DFT results

LDA predicts that a free-standing 2D crystal of BiOI (bismuthyl iodide) (uniaxial strain of +3% parallel to the shortest primitive vector, no Poisson relaxation) has a calculated band gap of 1.32 eV.
HSE predicts that a free-standing 2D crystal of CdNi2Cl6 (in the MnNi2Cl6 lattice) has a calculated band gap of 4.26 eV.
HSE06@PBE gives cubic caesium tin bromide (Pm-3m) (under uniaxial strain of +1% in the [110] direction) a calculated band gap of 1.23 eV.
HSE predicts that Hg2Zn2S3Se (Pm) (in the Cd2Zn2S3Se lattice) has a calculated band gap of 1.06 eV.
HSE predicts that BaHF (barium fluorohydride) (F-43m) has a calculated band gap of 4.97 eV.
GW (G₀W₀@PBE) gives MgZnO2 (R3m) a calculated band gap of 3.37 eV. Measurements on Mg0.5Zn0.5O (alloy) find a band gap of 4.5 eV (film, metastable solid solution).
GGA-PBE predicts that bcc strontium ((001) biaxial strain, ε = +0.8%) has a calculated band gap of 0.00 eV. Experimentally, unstrained Sr (fcc, Fm-3m) has a band gap of 0 eV (a metal, no gap).
HSE06@PBE gives CS2 (Ima2) a calculated band gap of 2.64 eV.
GGA-PBE predicts that Pt7NiGeSi7 (Pm) (under uniaxial strain of -2.4% in the [010] direction) has a calculated band gap of 0.00 eV.
SCAN gives Zr2Ni (I4/mcm) ((001) biaxial strain, ε = +2.4%) a calculated band gap of 0.00 eV. As measured, unstrained Zr2Ni (I4/mcm) has a band gap of 0 eV (a metal, no gap).
GLLB-SC gives PbZnS2 (R3m) a calculated band gap of 1.79 eV.
GGA-PBE predicts that Ir2PtNiSi4 (Pm) ((100) biaxial strain, ε = -2.4%) has a calculated band gap of 0.00 eV.
SCAN gives LaBiAl2O6 (I-42m) a calculated band gap of 2.82 eV.
GGA-PBEsol predicts that AlNbO4 (P21/c) has a calculated band gap of 1.66 eV.
GGA-PBE predicts that Mn2ZnAl (P4/mmm) has a calculated band gap of 0.00 eV.
LAK predicts that GaAlBN3 (P3m1) (at 6 GPa) has a calculated band gap of 3.81 eV.
HSEsol gives 2H-copper scandium oxide (P6_3/mmc) a calculated band gap of 3.74 eV. As measured, CuScO2 (phase not stated) has an optical gap of 3.3 eV.
GGA-PBE predicts that HfZrO4 (hafnium zirconate) (Pc) has a calculated band gap of 3.89 eV.
WC gives Pb2HfTiO6 (P4mm) a calculated band gap of 2.36 eV.
HSE predicts that InGaAl2N4 (Cm) has a calculated band gap of 2.96 eV.
GW (G₀W₀@PBE) gives HfO2 (hafnium dioxide) (P4_2/nmc) (applied [100]–[001] shear of +4.5%) a calculated band gap of 6.42 eV. In experiments on unstrained HfO2 (phase not stated), the band gap is 5.6 eV.
GGA-PBE gives Fe4BiP (P4mm) a calculated band gap of 0.00 eV.
r²SCAN predicts that V3Mo (Fm-3m) has a calculated band gap of 0.00 eV.
HSE06@PBE predicts that InGaAl6N8 (Pm) (+2.4% [010] uniaxial strain, lateral dimensions fixed) has a calculated band gap of 3.75 eV.